Task: estimate the MACE-MPA-0 (machine-learned potential) result for LaCeAu₂Sb₂Bi₂ (Pmm2, #25) (superlattice with a 1 + 1 repeat).
Answer: volume 26.9 Å³ per atom

Q: What does DFT-HSE06 give for rutile TiO₂?
A: The volume is 10.3 Å³ per atom.
In the lab, it shows a volume of 10.41 Å³/atom (diffraction).

Task: estimate the DFT-r2SCAN result for AgInSe₂ (Pmn2₁, #31).
Answer: volume 28.4 Å³ per atom
In experiments on AgInSe2 (I-42d), the volume is 27.27 Å³/atom (diffraction).

Q: What does PET-MAD-S 1.6 (machine-learned potential) give for NaPoSe₂ (I4₁/amd, #141)?
A: The volume is 27.0 Å³ per atom.